DFT results

At the PET-OMat-S (machine-learned potential) level, Al1 Co7 Ru1 Ta3 (P3m1) shows a compression modulus of 219 GPa.
At the SevenNet-l3i5 (machine-learned potential) level, Al1 O6 V2 (C2/m) (remark: doubtful: it relaxed to a cell whose proportions differ from the given one's by over 8%) shows a compression modulus of 24 GPa.
According to DFT-LDA, Al1 Co1 Ru1 Ti1 (Pmmm) has a compression modulus of 229 GPa.
At the DFT (PBEsol) level, Fr1 K2 Nb1 O4 (I-42m) shows a compression modulus of 32 GPa.
At the SevenNet-l3i5 (machine-learned potential) level, Ge2 La1 Ni1 Sn1 (I4mm) shows a compression modulus of 84 GPa.
At the r2SCAN meta-GGA level, face-centered cubic titanium shows a compression modulus of 111 GPa. As measured, Ti (phase not stated) has a bulk modulus of 109 GPa (120 K).
According to MACE-MPA-0 (machine-learned potential), Cu2 La2 Se5 (P4_2/m) has a compression modulus of 56 GPa.
According to SevenNet-0 (machine-learned potential), As3 B5 In1 P3 (Cm) has a compression modulus of 117 GPa.
According to PET-MAD-S 1.6 (machine-learned potential), Al4 As4 B3 Sb3 (R3m) has a compression modulus of 74 GPa.
According to PET-OMat-S (machine-learned potential), MgCo6GaC2 (Fm-3m) has a compression modulus of 206 GPa.
According to SevenNet-0 (machine-learned potential), BaPb (P-1) (on the lattice of BaGa) has a compression modulus of 45 GPa.
According to HSE06 hybrid DFT, Li1 Ru2 Sc4 (R-3m) has a compression modulus of 94 GPa.
According to SevenNet-l3i5 (machine-learned potential), Lu3 O3 Sb1 (C2/m) has a compression modulus of 87 GPa.
According to PET-OMat-S (machine-learned potential), Cs3 Mo1 O8 (I-42m) has a compression modulus of 25 GPa.
At the EAM (force field) level, Ag7Al (Fmmm) shows a compression modulus of 99 GPa.
At the SevenNet-l3i5 (machine-learned potential) level, Ag1 K1 O2 (C2/m) shows a compression modulus of 39 GPa.
According to PET-OMat-S (machine-learned potential), Co1 Pd9 V2 (P4/mmm) has a compression modulus of 165 GPa.
According to PBEsol+D3(BJ), carbon dioxide (P4_2/mnm) has a compression modulus of 6 GPa. When CO2 (Pa-3) is measured, the bulk modulus is 8 GPa (from measured speeds of sound).
According to DFT (PBEsol), cadmium hafnate (R-3) has a compression modulus of 155 GPa.
At the r2SCAN meta-GGA level, O6 Ru1 Sr2 Ti1 (Fm-3m) shows a compression modulus of 193 GPa.
According to PET-OMat-S (machine-learned potential), C4 Mo1 Si2 Ti1 (P3m1) has a compression modulus of 188 GPa.
According to DFT (PBEsol), Cu2 Mn1 S4 Ti1 (Fmm2) has a compression modulus of 84 GPa.
According to PET-OMat-S (machine-learned potential), Ga1 Hf6 In1 N1 (P3m1) has a compression modulus of 122 GPa.
According to MACE-MPA-0 (machine-learned potential), Rh3 Ti2 Y2 (R-3m) has a compression modulus of 56 GPa.
At the DFT (PBEsol) level, ordered Mg0.375Zn0.625S0.75Te0.25 (P3m1) shows a compression modulus of 60 GPa.
At the r2SCAN meta-GGA level, Ca3 Ni2 Sr2 (C2/m) shows a compression modulus of 23 GPa.
At the DFT (PBEsol) level, F2 H1 Tl1 (R-3m) shows a compression modulus of 25 GPa.
At the PET-OMat-S (machine-learned potential) level, Sr2CoCuP2 (P-6m2) shows a compression modulus of 66 GPa.
At the MACE-MPA-0 (machine-learned potential) level, Ga4Al2As3Sb3 (P3m1) shows a compression modulus of 53 GPa.
At the DFT (PBEsol) level, Co1 Cu4 Ta1 (F-43m) shows a compression modulus of 209 GPa.
According to vdW-DF2, Mg1 N1 Ni1 (P4/mmm) has a compression modulus of 120 GPa.
At the MACE-MPA-0 (machine-learned potential) level, Zn3PbTe4 (P-43m) (on the lattice of Cd3PbTe4) shows a compression modulus of 21 GPa.